LaCuOSe [#129], (110) biaxial strain, ε$_∥$ = +2%, ε$_⊥$ = 0 by DFT-PBE (remark: doubtful) => average in-plane stress (tensile positive) 2.903 GPa
NiBrI [#160] by rev-vdW-DF2 => cell parameter a 3.796 Å, c-axis length 18.35 Å, ρ$_{calc}$ 5.776 g/cc, mean nearest-neighbour distance 2.618 Å
In3GaS4, sheet, -1% biaxial strain in its plane by DFT-PBE (remark: doubtful) => valence band maximum below the vacuum level 6.46 eV
SnCdO$_2$, two-dimensional structure by PBE+SOC (remark: doubtful) => CBM depth below vacuum 1.59 eV
WMo7 [P2/m], +2.4% biaxial strain in the (100) plane by DFT (LDA) => volume per atom 15.6 A^3/atom
Ni$_2$BiGaO$_5$ [#63] by DFT-r2SCAN => max. atomic spin moment m$_s$ 1.690 μB
SiGe [R-3m], +1.5% uniaxial strain along [0001], other dimensions held by DFT (LDA) (remark: doubtful: the gap is so narrow that the bands may be inverted) => average electron effective mass 0.18 m_0
tetragonal rutile SnO$_2$ by PBE+D3(BJ) => volume per atom 12.4 A^3/atom [measured: volume 11.92 Å³/atom (diffraction)]